Task: estimate the DFT (PBE) result for BaCaLaAsO6 in F-43m.
Answer: V/N 14.8 Å³/atom

Q: What does DFT (PBE) give for HfWN2 in P-6m2 (-0.8% uniaxial strain along [0001])?
A: The V/N is 10.9 Å³/atom.

Task: estimate the DFT (PBE) result for Ga4SnO8 in C2/m.
Answer: V/N 12.2 Å³/atom

Task: estimate the DFT (PBEsol) result for RuMo2 in P-3m1.
Answer: V/N 14.8 Å³/atom

Q: What does PET-OMAD-S+D3(BJ) (machine-learned potential) give for Ga2TeSe in R3m ((0001) in-plane biaxial strain of -1.2%)?
A: The V/N is 25.0 Å³/atom.

Measurements on NdSb (Fm-3m) find a volume of 31.70 Å³/atom (diffraction).
Task: estimate the DFT (PBEsol) result for NdSb in I4/mmm.
Answer: V/N 31.4 Å³/atom

Q: What does PW91 give for Ba2AsTaO6 in Fm-3m?
A: The V/N is 14.7 Å³/atom.

Task: estimate the DFT (PBEsol) result for Ba2Sn3 in Immm ((010) in-plane biaxial strain of +1.6%).
Answer: V/N 35.2 Å³/atom

Task: estimate the CHGNet 0.3.0+D3(BJ) (machine-learned potential) result for CdZn5O6 in Cm.
Answer: V/N 12.8 Å³/atom

Task: estimate the EAM (force field) result for Fe4Co3Ni in Im-3m.
Answer: V/N 11.4 Å³/atom

Q: What does Stillinger-Weber (force field) give for Cd5Hg3S7Se in R3m (uniaxial [0001] strain of +4.5%)?
A: The V/N is 25.9 Å³/atom.

Experimentally, unstrained Sr2TiO4 (I4/mmm) has a volume of 13.58 Å³/atom (diffraction).
Q: What does PET-OMat-S (machine-learned potential) give for Ruddlesden-Popper Sr2TiO4 ((110) in-plane biaxial strain of +2%)?
A: The V/N is 14.3 Å³/atom.